Experiment gives SiP (Cmc21) a volume of 20.64 Å³/atom (293 K, diffraction). Calculations on SiP (R3m) with CHGNet 0.3.0+D3(BJ) (machine-learned potential) (remark: doubtful: it relaxed to a cell whose proportions differ from the given one's by over 8%) yield an average volume per atom of 19.8 Å³/atom.